Simulation summary

We ran ωB97X on F1 I2 K1 Sn1 (P21/m, No. 11) and found that its calculated widest gap near the Fermi level is 7.809 eV and its calculated gap between filled and empty levels is 7.809 eV.
We ran LDA on Hf substituting for La in BaLa2RuO6 (R-3) (1 in 8) and found that its net spin moment of the cell is 7 μB and its largest spin moment on one atom is 1.288 μB.
We ran MACE-MPA-0 (machine-learned potential) on Mo1 Ru2 Si3 Zr3 (Amm2, No. 38) (remark: without LO-TO splitting) and found that its highest zone-center phonon frequency is 374 cm⁻¹.
When the (010) surface plane of Bi4 Cd1 Ga4 S1 (R3m, No. 160) (slab thickness = 6.6 Å) is calculated with HISS, the ionization potential is 4.8 eV.
When Ge2 S9 Se1 Sn8 (P1, No. 1) is calculated with GGA-PBEsol (remark: doubtful: the k-points may have missed a band edge, or a crossing of bands), the calculated gap between filled and empty levels is 0.018 eV.
We ran SCAN+rVV10 on a slab cut parallel to the (001) plane of As2 Hf1 Ni1 (~13 Å thick, indexed on the ordered crystal's axes, outermost As replaced by Bi) (remark: doubtful: the run may have ended in a false, metastable or unconverged electronic or spin state) and found that its work function is 4.4 eV.
We ran HSE on the (110) surface plane of Cu1 In1 Y4 (P21/m, No. 11) (slab thickness = 8.3 Å) and found that its calculated band gap is 0.0 eV.
We ran PET-OMat-S (machine-learned potential) on C1 N2 Zn1 (I-42d, No. 122) and found that its formation energy is -0.1 eV per atom.
We ran r²SCAN on a freestanding sheet of Nb3 Se2 and found that its lattice constant a is 3.408 Å and its height between the outermost atoms is 5.562 Å.
We ran HSE on the (010) surface plane of As4 Ba3 Mg2 (C2/m, No. 12) (slab thickness = 4.5 Å) (remark: doubtful: it includes the strain energy of another functional's geometry) and found that its surface energy is 0.7 J/m².
When the (100) surface plane of Ag3 La4 Sn1 (I4/mmm, No. 139) (slab thickness = 8.1 Å) is calculated with r²SCAN+SOC, the work function is 3.1 eV.
We ran MACE-MPA-0 (machine-learned potential) on a neutral chlorine vacancy (3-fold site) in cotunnite-type EuCl2 (24-atom host supercell, Eu-rich regime) and found that its formation energy is 0.1 eV.
We ran HSE on the (0001) surface plane of Ir2 Ru1 Si2 (P-3m1, No. 164) (slab thickness = 10.2 Å) and found that its density of states within about 0.2 eV of the Fermi level is 0.313 states/eV per atom.
We ran HSE06+D3(BJ) on silicon on the tin site in Se5 Sn1 (C2/m, No. 12) (1 out of 6) and found that its calculated widest gap near the Fermi level is 0.799 eV and its calculated gap between filled and empty levels is 0.799 eV.
We ran r²SCAN on Au5 Ca1 Ga1 Ge1 (Imm2, No. 44) (remark: doubtful: the cell and its end members may not have kept one structure) and found that its energy of mixing from CaAu5Ga2 and CaAu5Ge2 in the Immm structure is 0.564 meV/atom.
When Cu2 La3 Zn1 (P4/mmm, No. 123) is calculated with HSE, the density of states within about 0.2 eV of the Fermi level is 0.748 states/eV per atom.
We ran MACE-MPA-0+D3(BJ) (machine-learned potential) on La1 O4 Ta1 (I41/a, No. 88) and found that its volume is 14 Å³ per atom. In experiments on La1 O4 Ta1 (Cmc21), the volume is 13.61 Å³/atom (diffraction).
When the (100) surface of Mn5ZnGa2 (I4/mmm) (5.6 Å film) is calculated with GGA-PBEsol (remark: doubtful), the mean distance to the nearest neighbour is 2.489 Å, the distance between the film's outermost nuclei is 4.195 Å and the shortest distance between two atoms is 2.402 Å.
When Nb3Ag2 (I4/mmm) is calculated with GGA-PBEsol, the bulk modulus is 163 GPa.
We ran HSE on the (101) surface plane of Pd1 Sr2 (I4/mcm, No. 140) (slab thickness = 10.1 Å) and found that its work function is 2.6 eV.
We ran vdW-DF on a neutral Li vacancy (next to 4 Li and 4 Tl) in Li3Tl (Fm-3m) (32-atom cell, Li-rich) (remark: doubtful: it includes the strain energy of another functional's geometry) and found that its formation energy is 0.8 eV.
When the (110) surface of ScTa4Fe5 (P4/mmm) (6.4 Å film) is calculated with HISS (remark: doubtful: it includes the strain energy of another functional's geometry), the surface energy is 2.3 J/m².
When ScSbSe3 (Cm) is calculated with rVV10, the bulk modulus is 39 GPa.
When hexagonal YGaO3 (P63cm, No. 185) is calculated with SevenNet-l3i5 (machine-learned potential), the formation energy is -2.7 eV per atom.
When GdBiO4 (P21/c) is calculated with r²SCAN, the bulk modulus is 129 GPa.
We ran optPBE-vdW on Ba2 Zn1 (I4/mcm, No. 140) and found that its density of states within about 0.2 eV of the Fermi level is 1.125 states/eV per atom.
We ran r²SCAN on magnesium on the nickel site in Ag2 Cu1 Ni1 O4 (P2/m, No. 10) (1 out of 4) (remark: doubtful) and found that its substitution energy is -3.6 eV.
When indium on the tin site (next to 3 Au and 3 Cu) in Au1 Cu2 Sn3 (P63/mmc, No. 194) (1 out of 18) is calculated with optB88-vdW, the density of states within about 0.4 eV of the Fermi level is 0.326 states/eV per atom.
We ran GGA-PBEsol on the (110) surface plane of Co1 Ge1 Zr2 (P21/m, No. 11) (slab thickness = 9.0 Å) and found that its work function is 4.5 eV.
When Cr1 F6 Fe1 Tl2 (I4/mmm, No. 139) is calculated with r²SCAN, the calculated widest gap near the Fermi level is 1.003 eV and the calculated gap between filled and empty levels is 1.003 eV.
When the neutral hydrogen interstitial in Ga2 O7 Si2 (C2/m, No. 12) (33-atom simulation cell, with respect to the elemental phases) is calculated with GGA-PBEsol, the formation energy is 1.7 eV.
When neutral palladium on the platinum site in Pd1 Pt1 (P-6m2, No. 187) (36-atom host supercell, Pt-rich regime) is calculated with rev-vdW-DF2 (remark: doubtful: it includes the strain energy of another functional's geometry), the formation energy is 0.0 eV.